We ran PBEsol on 4H-SiC and found that its a-axis length is 3.078 angstrom, its cell parameter along the c axis is 10.08 angstrom, its density is 3.221 g/cm³ and its average nearest-neighbour interatomic distance is 1.885 angstrom. In the lab, it shows a = 3.081, c = 10.085 Å (4H) and a density of 3.18 g/cm³ (4-layer polytype, ceramic, sintered, mixed 4H/6H, powder with 0.38 wt% O).
We ran PBEsol on hexagonal SrLiSn [P63/mmc] (+1.5% biaxial strain in the (0001) plane, other dimensions held) and found that its strain energy per atom is 3.037 meV per atom and its average in-plane normal stress (+ tensile, − compressive) is 1.305 GPa.
When orthorhombic In4Ga2As3Sb3 [Amm2] (at 3 GPa) is calculated with PBEsol, the volume is 22.7 Å3/atom.
We ran PBEsol on rhombohedral CrAl3O6 [R3] and found that its formation energy is -2.81 eV atom⁻¹.
When rhombohedral Al2AsSb [R3m] is calculated with PBE, the effective mass of electrons is 0.08 m_0.
When PbFCl [F-43m] is calculated with LDA, the calculated smallest valence-to-conduction band gap at the same k-point is 3.978 eV. Measurements on PbFCl (P4/nmm) find a band gap of 5.2 eV (single crystal, reflection spectroscopy).
When rhombohedral NbVCSi [R3m] is calculated with MACE-MPA-0 (machine-learned potential), the formation energy is -0.47 eV atom⁻¹.
We ran r²SCAN on Mg2ZrSiO6 [R3] and found that its volume is 9.9 Å3/atom.
When monoclinic Ge3Sn3N8 [Cc] is calculated with SevenNet-0 (machine-learned potential), the θD from elastic constants is 420.9 K.
We ran PBE on BaPbSn2O6 [I-42m] (-3% biaxial strain in the (001) plane) and found that its a-axis length is 5.670 angstrom, its cell parameter along the c axis is 8.644 angstrom, its density is 8.101 g/cm³, its average nearest-neighbour interatomic distance is 2.198 angstrom, its minimum distance from O to its nearest neighbors is 2.045 angstrom and its first-shell O bond distance (max.) is 2.161 angstrom.
We ran PBE+D3(BJ) on SnCdO2 [P4mm] (on the lattice of SnZnO2) and found that its effective mass of electrons is 0.34 m_0.
We ran PBEsol on Al2AsP [R3m] (+1% biaxial strain in the (11-20) plane) and found that its static dielectric constant κ is 11.1.